formula & symmetry & case & theory & remark & result & measured \\
\hline
hcp Y & P63/mmc & (0001) surface & DFT-r2SCAN & on (0001), with the saddle 3.73 eV below the gas & barrier to splitting gaseous N2 in r2SCAN 0.00 eV & - \\
BaPo (barium polonide) & Fm$\bar{3}$m, #225 & - & r2SCAN+rVV10 & - & volume 45.7 Å³ per atom & - \\
SiSe2 & Ibam & Cr on Si's site & r2SCAN+rVV10, against HSE06's band edges & - & defect's donor level, below the conduction-band bottom 2.31 eV; defect's acceptor level, above the valence-band top 1.19 eV; defect's deepest level, from the nearer band edge 1.19 eV & - \\
Nb$_6$RuPd & Pm$\bar{3}$, #200 & - & DFT-PBEsol & - & density 9.47 g/cm³; energy above competing phases 19 meV/atom; states at Fermi level 0.86 per eV per atom & - \\
CaV$_2$O$_6$ (calcium metavanadate) & C2/m, #12 & - & HSE06 with spin-orbit coupling where it matters, over all directions & - & mean electron effective mass 6.15 electron masses & - \\
CuBC$_4$N$_4$ (copper(I) tetracyanoborate) & F$\bar{4}$3m, #216 & - & DFT-r2SCAN & - & shear modulus 3.9 GPa; Young's modulus 11.3 GPa & - \\
MgGa$_2$SnN$_4$ & I$\bar{4}$2m, #121 & - & DFT-HSE06 & - & computed least direct gap 2.40 eV & - \\
SrGaN & P4/nmm & - & DFT-HSE06 & - & formation energy -0.56 eV per atom & - \\
Cu$_8$Sn & I4/mmm, #139 & - & DFT-r2SCAN & - & shear modulus 43 GPa; Young's modulus 117 GPa & - \\
TbLu & P$\bar{6}$m2, #187 & - & DFT-r2SCAN & 4f moments left out & largest atomic moment 0.35 μB; magnetisation 0.22 T; size of the spin polarisation at Fermi level 3 %; lead of parallel spins over the best other order 5 meV per magnetic atom & - \\
SrCu$_2$GeSe$_4$ & Ama2, #40 & - & DD-r2SCANH with spin-orbit coupling & - & computed band gap 1.68 eV & - \\
ScVO$_4$ (scandium orthovanadate) & Cmcm, #63 & - & DFT-HSE06 & - & formation energy -3.01 eV per atom & - \\
InSn$_2$Te$_3$ & P$\bar{3}$m1, #164 & - & r2SCAN+rVV10 & - & shear modulus 22 GPa; Young's modulus 58 GPa & - \\
TaVI$_6$ & R3, #146 & - & DFT-r2SCAN & - & density 5.27 g/cm³; energy above competing phases 38 meV/atom; cohesive energy 3.16 eV/atom & - \\
PtPb$_2$(100) slab & I4/mcm, #140 & - & DFT-PBEsol & - & work function 3.72 eV & - \\
AlTi$_2$O$_5$ & Cmcm, #63 & - & DFT-HSE06 & - & computed band gap 0.39 eV & - \\
Ba$_3$Al$_3$N$_5$ & P$\bar{1}$, #2 & - & DD-RSH-CAM with spin-orbit coupling & - & computed band gap 3.27 eV & - \\
Ti$_4$NbC$_4$(31$\bar{2}$) slab & C2/m, #12 & - & the study of adsorption in HSE06 (starting from r2SCAN's structures) & - & adsorption energy of H by HSE06 -1.00 eV; adsorption energy of N by HSE06 -3.09 eV; adsorption energy of H less that of N by HSE06 2.09 eV & - \\
Mn$_2$Ga$_5$ & P4/mbm, #127 & - & DFT-r2SCAN & - & volume 14.8 Å³ per atom & volume 15.19 Å³/atom (293 K, diffraction) \\
Ag$_8$Cd$_4$FeSn$_3$Se$_{12}$S$_4$ & Cm, #8 & - & r2SCAN+rVV10 & - & largest atomic moment 3.44 μB; magnetisation 0.06 T; size of the spin polarisation at Fermi level 78 %; lead of parallel spins over the best other order 21 meV per magnetic atom & - \\
SmScSi & I4/mmm, #139 & - & DFT-r2SCAN & - & elongation of the equilibrium shape 1; flatness of the equilibrium shape 1.34; share of the equilibrium shape on its main form of face 45 %; mean surface energy of the equilibrium shape 1.13 J/m²; formation energy of a 5 nm particle -0.504 eV per atom; sphericity of the equilibrium shape 0.91 & - \\
MoCr$_2$C & Cmcm, #63 & - & DFT-r2SCAN & - & density 8.41 g/cm³; energy above competing phases 161 meV/atom; cohesive energy 4.96 eV/atom; states at Fermi level 0.67 per eV per atom & - \\
Fe$_7$Ir(110) slab & Im$\bar{3}$m, #229 & - & DFT-r2SCAN & - & surface energy 2.51 J/m² & - \\
orthorhombic magnesium germanium nitride & - & - & QSGW with the vertex & - & band gap by QSGW with the vertex 5.22 eV; least direct gap by QSGW with the vertex 5.22 eV & MgGeN2 (Pna21): band gap 4.28 eV (film, optical transmittance) \\